DFT results

1. rock salt AsIn: r²SCAN+SOC volume per atom 23 Å3/atom [observed: AsIn (F-43m): volume = 27.79 Å³/atom (diffraction)]